| formula | symmetry | case | theory | remark | volume [Å³/atom] | measured |
|---|---|---|---|---|---|---|
| B27 TiSi | - | biaxially strained by +0.8% in the (010) plane | PET-MAD-S 1.6 (machine-learned potential) | - | 15.0 | - |
| RuNiGe4 | R-3m | - | r²SCAN | - | 16.0 | - |
| Li4FeF7 | F-43m | - | SevenNet-0 (machine-learned potential) | - | 12.6 | - |
| triclinic SnZrHf2O8 | No. 1 | under uniaxial strain of +2.4% in the [001] direction | PET-OMat-S (machine-learned potential) | - | 12.1 | - |
| AlN | F-43m | -0.8% biaxial strain in the (001) plane | MEAM (force field) | - | 10.4 | unstrained AlN (P63mc): volume = 10.43 Å³/atom (diffraction) |
| rhombohedral Sb | No. 166 | - | MACE-MPA-0 (machine-learned potential) | doubtful: it relaxed to a cell whose proportions differ from the given one's by over 8% | 32.4 | volume = 30.20 Å³/atom (diffraction) |
| hexagonal LiNaTe2 | No. 194 | - | SevenNet-l3i5 (machine-learned potential) | - | 28.6 | - |
| Ba3Sn2TiO9 | P4/mmm | - | MACE-MPA-0 (machine-learned potential) | - | 14.1 | - |
| rhombohedral AlGaIn2S6 | No. 146 | - | GGA-PBEsol | - | 19.6 | - |
| tetragonal Pt6CoMn | No. 99 | under uniaxial strain of +1.5% in the [100] direction | PET-OMat-S (machine-learned potential) | - | 14.9 | - |
| hexagonal RuV3Zr2 | No. 194 | - | GGA-PBE | - | 16.6 | - |
| orthorhombic Ru2LaNaO6 | No. 44 | - | MACE-MPA-0 (machine-learned potential) | - | 12.0 | - |
| ilmenite-type SnMnO3 | - | biaxially strained by -1.5% in the (0001) plane | PET-OMat-S (machine-learned potential) | - | 12.4 | unstrained SnMnO3 (R-3): volume = 12.02 Å³/atom (diffraction) |
| hexagonal Sn3CuAu2 | No. 194 | - | r²SCAN | - | 21.5 | - |
| trigonal Al7Cu3Ni4 | No. 156 | - | GGA-PBEsol | - | 13.2 | - |
| trigonal AlLaO3 | No. 156 | - | GGA-PBE | - | 13.8 | AlLaO3 (Pm-3m): volume = 11.11 Å³/atom (diffraction) |
| hexagonal SiGe | No. 186 | relaxed from P63mc | GGA-PBE | - | 22.1 | - |
| rhombohedral LiF2H | No. 166 | biaxially strained by +2% in the (0001) plane | revPBE+D3(BJ) | - | 9.2 | - |
| trigonal MnCdTe2 | No. 164 | under uniaxial strain of -3% in the [0001] direction | LDA | - | 23.8 | - |
| orthorhombic Ni2CoMn | No. 47 | - | CHGNet 0.3.0 (machine-learned potential) | - | 11.1 | - |
| orthorhombic TaBiBa2O6 | No. 38 | - | MACE-MPA-0 (machine-learned potential) | - | 17.3 | - |
| rhombohedral MgCa3LiB3N6 | No. 166 | biaxially strained by +2.4% in the (0001) plane | GGA-PBEsol | - | 12.2 | - |
| trigonal TaCr3CN3 | No. 156 | under uniaxial strain of +0.8% in the [0001] direction | GGA-PBEsol | - | 8.7 | - |
| hexagonal MoC | No. 194 | - | GGA-PBE | - | 10.5 | - |
| cubic TmN | No. 225 | - | PET-OMat-S (machine-learned potential) | - | 13.9 | volume = 13.90 Å³/atom (diffraction) |
| tetragonal TaTiPb2O6 | No. 123 | - | GGA-PBEsol | - | 12.7 | - |
| orthorhombic Hf2ScKO6 | No. 38 | - | r²SCAN | - | 13.8 | - |
| orthorhombic Zr3SrBa2O9 | No. 25 | - | rigid-ion Morse (force field) | doubtful | 14.6 | - |
| Re4S3Se3Te2 | Pm | - | PBE+D3(BJ) | - | 19.6 | - |
| rhombohedral BiSb3Se3Te3 | No. 160 | - | rev-vdW-DF2 | - | 30.3 | - |
| monoclinic ScLuSi2Se7 | No. 5 | at 8 GPa | r²SCAN | - | 23.1 | - |
| GeSnO4 | P63mc | - | MACE-MPA-0 (machine-learned potential) | - | 25.5 | - |